| compound | symmetry | case | method | remark | result | measured |
|---|---|---|---|---|---|---|
| Ga4GeP2Se | I-42m | - | DFT-HSE06 | - | calculated minimum vertical band gap 1.757 eV; hole eff. mass (directional harmonic avg.) 0.206 mₑ | - |
| wurtzite cadmium telluride | P6<sub>3</sub>mc | (11-20) biaxial strain, ε = +0.75% | DFT-HSE06 | - | calculated minimum vertical band gap 1.483 eV | CdTe (P63mc): band gap 1.47 eV (film, UV-Vis absorption) |
| tetragonal SrC<sub>2</sub> (strontium carbide) | P4<sub>2</sub>/mnm | - | optB88-vdW | - | calculated minimum vertical band gap 2.410 eV | - |
| tetragonal Al<sub>2</sub>GaN<sub>3</sub> | I4/mmm | -2.4% biaxial strain parallel to (001), zero out-of-plane strain | DFT-HSE06 | - | calculated minimum vertical band gap 5.585 eV | Al2GaN3 (alloy, P63mc): band gap 4.87 eV (film, optical transmittance and reflectance) |
| rhombohedral BrCsF<sub>2</sub> | R-3m | - | DD-RSH-CAM | - | calculated minimum vertical band gap 8.373 eV | - |
| RbScSnBr6 | P312 | - | DFT-HSE06 | - | calculated minimum vertical band gap 3.708 eV | - |
| Li2MgZnAs2 | P-4m2 | - | HSE12s | - | calculated minimum vertical band gap 1.796 eV; hole eff. mass (directional harmonic avg.) 0.240 mₑ | - |
| tetragonal As<sub>4</sub>Ga<sub>5</sub>P | I-4m2 | - | DD-RSH-CAM | - | calculated minimum vertical band gap 1.584 eV | GaP0.2As0.8 (alloy, F-43m): band gap 1.67 eV (polycrystal, 1e+17 carriers per cm³, 300 K, direct, electroreflectance) |
| trigonal C<sub>4</sub>GeHfTi<sub>2</sub> | P3m1 | - | r2SCAN50 | - | calculated minimum vertical band gap 3.957 eV | - |
| orthorhombic Al<sub>2</sub>AsSb | Pmn2<sub>1</sub> | at a pressure of 6 GPa | DFT-HSE06 | - | calculated minimum vertical band gap 1.346 eV | - |
| trigonal F<sub>6</sub>LiTlZr | P312 | - | DFT-HSE06 | - | calculated minimum vertical band gap 6.987 eV | - |
| tetragonal TiSiO<sub>4</sub> (titanium orthosilicate) | I-4 | (001) biaxial strain, ε = -1.5% | QSGW | doubtful: the result may owe much to the strain of another method's geometry | calculated minimum vertical band gap 9.051 eV | - |
| trigonal Pb<sub>2</sub>SSnTe<sub>2</sub> | P3m1 | at a pressure of 1.5 GPa | DFT-r2SCAN | - | calculated minimum vertical band gap 0.525 eV | - |
| tetragonal ScTaO<sub>4</sub> (scandium tantalate) | I-4m2 | -2.25% [001] uniaxial strain | DFT-PBEsol | - | calculated minimum vertical band gap 2.968 eV | - |
| trigonal CdO<sub>6</sub>TeTi | P312 | at the lattice parameters of MgTiTeO<sub>6</sub> | mTASK | - | calculated minimum vertical band gap 3.997 eV | - |
| wurtzite BAs | P63mc | -3% uniaxial strain along [0001] | WC | - | calculated minimum vertical band gap 1.816 eV | unstrained BAs (zinc blende, F-43m): smallest direct gap 4.12 eV (300 K, spectroscopic ellipsometry) |